ordered Zr0.75Ti0.25N (#221), neutral Ti vacancy (VTi), supercell size: 32 atoms, reference: pure elements by PET-OMat-S (machine-learned potential) → defect formation enthalpy ΔHf 2.10 eV
Cs2FI (11-20) (#166), d_slab = 7.2 Å by PBE → mean nearest-neighbour (NN) spacing 3.147 Å, distance between the top and bottom atomic planes of the slab 5.870 Å, minimum interatomic distance 2.830 Å
Pr (#194) by PBEsol+U → average volume per atom 34.3 Å3/atom [observed: Pr (Fm-3m): volume 34.37 Å³/atom (diffraction)]
Cd2ZnTe3 (#6) by PBEsol → mh* (harmonic average over directions) 0.160 m_e